crystal	space group	case	functional	result	lab value
Pt$_7$Sb	Fm$\bar{3}$m	-	PET-OMat-S (machine-learned potential)	polycrystalline P-wave velocity 3.592 km s⁻¹; polycrystalline transverse sound velocity 1.288 km s⁻¹; elastic Debye temperature θ$_D$ 172.1 K	-
B6P5N	Cm	-	r2SCAN	volume per atom 10.6 A^3/atom	-
Si$_3$CGe$_2$	P3m1	-1.5% (10$\bar{1}$0) biaxial strain, out-of-plane dimension fixed	GFN1-xTB (tight binding)	density of states within about 0.2 eV of the Fermi energy 0.087 states/eV per atom; energy relative to the unstrained structure 5.815 meV atom⁻¹; average of the two in-plane principal stresses (tension taken as positive) -3.426 GPa	-
KInSe$_2$	I$\bar{4}$2d	-	PBEsol	volume per atom 31.9 A^3/atom	KInSe2 (C2/c): volume 31.17 Å³/atom (diffraction)
AlN	Fm-3m	+2% uniaxial strain along [111]	PBEsol	calculated E$_{gap}$ 4.14 eV	unstrained AlN (hexagonal): band gap 6.2 eV (300 K, direct)
SrAl$_2$ZrO$_6$	I$\bar{4}$2m	lattice parameters set to BaAl$_2$ZrO$_6$ values	r2SCAN	calculated direct band gap 3.203 eV	-
MnCo2Pd	P4mm	-	PET-OMat-S (machine-learned potential)	volume per atom 12.8 A^3/atom	-
Ba2YTaF12	C222	-1% uniaxial strain along [010]	PBEsol	energy relative to the unstrained structure 0.218 meV atom⁻¹; σ$_{uniaxial}$ (tensile > 0) -0.389 GPa	-